Computed values

crystal  space group  theory  result  measured
InGaN₂  P3m1  Boltzmann equation in r2SCAN  Wigner coherence term as a fraction of the total lattice thermal conductivity at 300 K (r2SCAN, Boltzmann transport) 0.00 %; κL,max/κL,min (r2SCAN, 300 K) 1.28; κ_lat along the lowest-conductivity axis (T = 300 K, r²SCAN) 64.69 W/mK; r2SCAN average phonon linewidth-to-frequency ratio at 300 K 0.4 %; mean κ_lat at T = 300 K obtained by solving the phonon Boltzmann equation with r2SCAN force constants 76.87 W/mK  -
Bi₄O₇  P1̄  Boltzmann equation in r2SCAN+rVV10  Wigner coherence term as a fraction of the total lattice thermal conductivity at 300 K (r2SCAN, Boltzmann transport) 36.97 %; κph anisotropy ratio (max/min, 300 K, r2SCAN-BTE) 1.63; κ_lat along the lowest-conductivity axis (T = 300 K, BTE, r²SCAN) 1.02 W/mK; mean ratio of phonon line width to phonon frequency at 300 K (DFT-BTE, r2SCAN) 5.48 %; average lattice thermal conductivity at 300 K (r2SCAN+rVV10) 1.34 W/mK  -
Nb2Pd3Se8  Pbam  Boltzmann equation in r2SCAN+rVV10  Wigner coherence term as a fraction of the total lattice thermal conductivity at 300 K (r2SCAN, Boltzmann transport) 0.96 %; κph anisotropy ratio (max/min, 300 K, r2SCAN-BTE) 8.18; κ_lat along the lowest-conductivity axis (T = 300 K, BTE, r²SCAN) 2.52 W/mK; mean ratio of phonon line width to phonon frequency at 300 K (DFT-BTE, r2SCAN) 0.65 %; mean κ_lat at T = 300 K obtained by solving the phonon Boltzmann equation with r2SCAN force constants 8.76 W/mK  -
Sr₃P₁₄  P2₁/c  Boltzmann equation in r2SCAN  Wigner coherence term as a fraction of the total lattice thermal conductivity at 300 K (r2SCAN, Boltzmann transport) 30.00 %; mean ratio of phonon line width to phonon frequency at 300 K (DFT-BTE, r2SCAN) 3.00 %  -
wurtz-kesterite Li₂ZnSnSe₄  -  Boltzmann equation in r2SCAN+rVV10  Wigner coherence term as a fraction of the total lattice thermal conductivity at 300 K (r2SCAN, Boltzmann transport) 2.10 %; κph anisotropy ratio (max/min, 300 K, r2SCAN-BTE) 1.24; κ_lat along the lowest-conductivity axis (T = 300 K, BTE, r²SCAN) 4.29 W/mK; mean relative phonon linewidth at 300 K (dispersion-corrected r2SCAN) 1.3 %; mean κ_lat at T = 300 K obtained by solving the phonon Boltzmann equation with r2SCAN force constants 4.73 W/mK  -
ZrSiO4  I41/amd  Boltzmann equation in r2SCAN  Wigner coherence term as a fraction of the total lattice thermal conductivity at 300 K (r2SCAN, Boltzmann transport) 1.68 %; κph anisotropy ratio (max/min, 300 K, r2SCAN-BTE) 1.19; κ_lat along the lowest-conductivity axis (T = 300 K, BTE, r²SCAN) 20.19 W/mK; mean ratio of phonon line width to phonon frequency at 300 K (DFT-BTE, r2SCAN) 0.89 %; mean κ_lat at T = 300 K obtained by solving the phonon Boltzmann equation with r2SCAN force constants 21.48 W/mK; average lattice thermal conductivity at 300 K for a grain size of 20 nm (r2SCAN) 7.4 W/mK  thermal conductivity 0.05 W/(cm K) (zircon, ceramic)
orthorhombic magnesium germanium nitride  Pna2₁  Boltzmann equation in r2SCAN  Wigner coherence term as a fraction of the total lattice thermal conductivity at 300 K (r2SCAN, Boltzmann transport) 0.40 %; κph anisotropy ratio (max/min, 300 K, r2SCAN-BTE) 1.08; κ_lat along the lowest-conductivity axis (T = 300 K, BTE, r²SCAN) 62.58 W/mK; mean ratio of phonon line width to phonon frequency at 300 K (DFT-BTE, r2SCAN) 0.41 %; average lattice thermal conductivity at 300 K (r2SCAN) 65.4 W/mK  -
Sr2CeO4  Pbam  Boltzmann equation in r2SCAN  Wigner coherence term as a fraction of the total lattice thermal conductivity at 300 K (r2SCAN, Boltzmann transport) 4.65 %; κph anisotropy ratio (max/min, 300 K, r2SCAN-BTE) 1.54; κ_lat along the lowest-conductivity axis (T = 300 K, BTE, r²SCAN) 5.26 W/mK; mean ratio of phonon line width to phonon frequency at 300 K (DFT-BTE, r2SCAN) 2.33 %; mean κ_lat at T = 300 K obtained by solving the phonon Boltzmann equation with r2SCAN force constants 6.27 W/mK  -
Sm₂AlS  Cmcm  Boltzmann equation in r2SCAN  Wigner coherence term as a fraction of the total lattice thermal conductivity at 300 K (r2SCAN, Boltzmann transport) 1.82 %; mean ratio of phonon line width to phonon frequency at 300 K (DFT-BTE, r2SCAN) 1.13 %  -
Mg₂GaSbO₆  R3  Boltzmann equation in r2SCAN  Wigner coherence term as a fraction of the total lattice thermal conductivity at 300 K (r2SCAN, Boltzmann transport) 2.28 %; κph anisotropy ratio (max/min, 300 K, r2SCAN-BTE) 1.15; κ_lat along the lowest-conductivity axis (T = 300 K, BTE, r²SCAN) 11.86 W/mK; mean ratio of phonon line width to phonon frequency at 300 K (DFT-BTE, r2SCAN) 1.22 %; mean κ_lat at T = 300 K obtained by solving the phonon Boltzmann equation with r2SCAN force constants 12.45 W/mK  -
Ga₂SiTe  I4̄2d  Boltzmann equation in r2SCAN  Wigner coherence term as a fraction of the total lattice thermal conductivity at 300 K (r2SCAN, Boltzmann transport) 1.00 %; κph anisotropy ratio (max/min, 300 K, r2SCAN-BTE) 1.12; κ_lat along the lowest-conductivity axis (T = 300 K, BTE, r²SCAN) 10.89 W/mK; mean ratio of phonon line width to phonon frequency at 300 K (DFT-BTE, r2SCAN) 0.60 %; average lattice thermal conductivity at 300 K (r2SCAN) 11.8 W/mK  -
Ba₄Bi₂O  I4mm  Boltzmann equation in r2SCAN  Wigner coherence term as a fraction of the total lattice thermal conductivity at 300 K (r2SCAN, Boltzmann transport) 9.00 %; κph anisotropy ratio (max/min, 300 K, r2SCAN-BTE) 2.07; κ_lat along the lowest-conductivity axis (T = 300 K, BTE, r²SCAN) 0.71 W/mK; mean ratio of phonon line width to phonon frequency at 300 K (DFT-BTE, r2SCAN) 3.70 %; mean κ_lat at T = 300 K obtained by solving the phonon Boltzmann equation with r2SCAN force constants 1.22 W/mK  -
wolframite-type magnesium tungstate  -  Boltzmann equation in r2SCAN  Wigner coherence term as a fraction of the total lattice thermal conductivity at 300 K (r2SCAN, Boltzmann transport) 5.00 %; κph anisotropy ratio (max/min, 300 K, r2SCAN-BTE) 1.94; κ_lat along the lowest-conductivity axis (T = 300 K, BTE, r²SCAN) 5.29 W/mK; mean ratio of phonon line width to phonon frequency at 300 K (DFT-BTE, r2SCAN) 1.60 %; average lattice thermal conductivity at 300 K (r2SCAN) 7.5 W/mK  -
2H-molybdenum diselenide  P6₃/mmc  Boltzmann equation in r2SCAN+rVV10  Wigner coherence term as a fraction of the total lattice thermal conductivity at 300 K (r2SCAN, Boltzmann transport) 0.08 %; κph anisotropy ratio (max/min, 300 K, r2SCAN-BTE) 29.93; κ_lat along the lowest-conductivity axis (T = 300 K, BTE, r²SCAN) 1.64 W/mK; mean ratio of phonon line width to phonon frequency at 300 K (DFT-BTE, r2SCAN) 0.33 %; average lattice thermal conductivity at 300 K (r2SCAN+rVV10) 33.26 W/mK  thermal conductivity 2.5 W/(m K) (along c, 295 K, time-domain thermoreflectance)
MgSn(BO3)2  R-3  Boltzmann equation in r2SCAN  Wigner coherence term as a fraction of the total lattice thermal conductivity at 300 K (r2SCAN, Boltzmann transport) 1.57 %; κph anisotropy ratio (max/min, 300 K, r2SCAN-BTE) 1.45; κ_lat along the lowest-conductivity axis (T = 300 K, BTE, r²SCAN) 12.16 W/mK; mean ratio of phonon line width to phonon frequency at 300 K (DFT-BTE, r2SCAN) 0.78 %; mean κ_lat at T = 300 K obtained by solving the phonon Boltzmann equation with r2SCAN force constants 15.82 W/mK; average lattice thermal conductivity at 300 K for a grain size of 20 nm (r2SCAN) 5.29 W/mK  -
BeZnSn₂As₄  I4̄  Boltzmann equation in r2SCAN  Wigner coherence term as a fraction of the total lattice thermal conductivity at 300 K (r2SCAN, Boltzmann transport) 0.26 %; κph anisotropy ratio (max/min, 300 K, r2SCAN-BTE) 1.16; κ_lat along the lowest-conductivity axis (T = 300 K, BTE, r²SCAN) 16.66 W/mK; mean ratio of phonon line width to phonon frequency at 300 K (DFT-BTE, r2SCAN) 0.44 %; average lattice thermal conductivity at 300 K (r2SCAN) 18.4 W/mK  -